Simulation summary

PBE run on NiCoBr4, atomically thin sheet finished: lattice constant b = 6.476 Å, mean distance to the closest neighbouring atom = 2.563 Å, height difference Δz between the highest and lowest atoms = 2.841 Å, shortest Co–neighbor distance in the first coordination shell = 2.586 Å, d_max from Co to its first coordination shell = 2.592 Å
LDA run on FeCoNi in Imm2 (remark: doubtful) finished: net magnetic moment μ = 1.33 Bohr magnetons per atom [lab value: Fe0.333Co0.333Ni0.333 (alloy, Fm-3m): saturation moment per atom = 1.702 μB (5 K, SQUID magnetometry)]
r2SCAN+rVV10 run on SnNiLa2O6 in P21/c, ferromagnetic configuration finished: maximum spin magnetic moment on a single atom = 1.653 Bohr magnetons
RPBE run on TiCoLa2O6 in P4/mmm (remark: doubtful) finished: net magnetic moment μ = 0.07 Bohr magnetons per atom
r²SCAN run on CoCl2, atomically thin sheet, +1.2% equibiaxial in-plane strain finished: calculated bandgap = 1.61 eV
r²SCAN run on TaNb2VO8 in P2/m (remark: doubtful: it includes the strain energy of another functional's geometry) finished: E_f = -2.78 eV/atom
PBEsol run on Al6Ni4HfBa in P6/mmm, uniaxial [1-100] strain of -2% finished: lattice constant a = 5.205 Å, cell length c = 7.957 Å, ρ_calc = 6.247 g/cm3, mean distance to the closest neighbouring atom = 2.544 Å, shortest Ni–neighbor distance in the first coordination shell = 2.431 Å, d_max from Ni to its first coordination shell = 2.579 Å
optB88-vdW run on ZnMg5O6 in P-6m2 finished: mean atomic volume = 11.6 A^3/atom
MACE-MPA-0 (machine-learned potential) run on Pd2Ir2GeSi in P3m1, (10-10) biaxial strain, ε = +0.5% finished: mean atomic volume = 15.3 A^3/atom
MACE-MPA-0 (machine-learned potential) run on CrZrMoN3 in P3m1 (remark: not the ground state) finished: elastic tensor component C44 = 92.31 GPa, highest Gamma-point phonon wavenumber of the calculated cell = 475.2 1/cm, Poisson's ratio (Voigt–Reuss–Hill average) = 0.351, polycrystalline longitudinal elastic wave velocity vl = 6.517 km/s, speed of sound (shear waves, polycrystal) = 3.125 km/s, ΘD (elastic) = 479.9 K
PBEsol run on SnTiSrBaO6 in I-4 finished: electron band mass = 0.56 m0
PBE run on V2CN in R-3m finished: mean atomic volume = 8.9 A^3/atom